First-principles data

- ordered PbZr0.5Ti0.5O3 (space group Pmm2): PBEsol (remark: doubtful: the cell's symmetry or starting geometry may have kept it from a lower structure) a 4.012 Å, lattice parameter b 7.941 Å, lattice constant c 4.264 Å, minimum first-shell distance around Ti 1.764 Å, longest Ti bond length in the first coordination shell 2.038 Å
- ordered LiTa0.5Nb0.5O3 (space group C2/c): HSEsol (remark: doubtful: it includes the strain energy of another functional's geometry) energy per atom referenced to the C2 atomic arrangement -0.135 meV/atom
- ilmenite CdTiO3 (space group R-3), +2% biaxial strain in the (0001) plane, other dimensions held: PBEsol calculated energy gap 2.91 eV [observed: CdTiO3 (R-3): band gap 3.98 eV (film, 125.07 nm, UV-Vis transmission)]
- Cu: r2SCAN volume per atom 11.5 Å³/atom [observed: volume 11.60 Å³/atom (diffraction)]
- ordered In0.25Al0.75As (space group P2/m), P = 5 GPa: rev-vdW-DF2 volume per atom 19.1 Å³/atom
- BVO4 (space group I-4): MS2 harmonic mean of the directional hole effective masses 2.520 m_e
- zinc blende GaN (space group F-43m), under biaxial strain of +2.4% in the (001) plane, other dimensions fixed: CHGNet 0.3.0 (machine-learned potential) ΔE vs. the undeformed cell 15.24 meV/atom, mean in-plane stress σ∥ (positive = tensile) 8.020 GPa
- ordered ZnS0.6Se0.4 (space group R3m): PBE calculated energy gap 1.52 eV
- MoWS4 (space group P-6m2), -2% biaxial strain in the (0001) plane: GFN1-xTB (tight binding) (remark: doubtful: it relaxed to a cell whose proportions differ from the given one's by over 8%; without LO-TO splitting) highest-frequency Γ mode without LO–TO splitting 458 cm^-1
- WS3 (space group P-421m), P = 0.5 GPa: PBE+D3(BJ) (V − V0)/V0 -4.305 %
- W2Mo (space group Fmmm), -3% uniaxial strain along [100]: EAM (force field) volume per atom 15.6 Å³/atom
- Cu3BiS3 (space group R-3), (0001) biaxial strain, ε = -0.8%: PET-OMAD-S+D3(BJ) (machine-learned potential) ΔE vs. the undeformed cell 0.873 meV/atom, mean in-plane stress σ∥ (positive = tensile) -0.997 GPa
- BiGaFe6 (space group P-6m2), treated as non-magnetic: PBEsol density of electronic states g(E) within roughly 0.2 eV on either side of the Fermi level 2.561 states/eV per atom, ΔE relative to the FM-initialized calculation 327.3 meV per Fe atom
- BiSeBr (space group Pnma), at the lattice parameters of BiSBr: r2SCAN+D3(BJ) electron effective mass 0.32 m_e
- B1 YAs: rev-vdW-DF2 density of electronic states g(E) within roughly 0.2 eV on either side of the Fermi level 0.110 states/eV per atom, isotropic shear modulus μ (Hill approximation) 54.15 GPa, E_Hill 132.3 GPa, elastic tensor component C11 192.2 GPa, elastic tensor component C12 22.92 GPa, elastic tensor component C44 39.83 GPa
- Ti2Sc2O7 (space group C2/m), (010) biaxial strain, ε = +1.5%: r2SCAN a 6.469 Å, lattice parameter b 8.760 Å, lattice constant c 5.259 Å, volumetric mass density 3.371 g/cm^3, mean distance to the closest neighbouring atom 1.882 Å, minimum first-shell distance around Sc 2.061 Å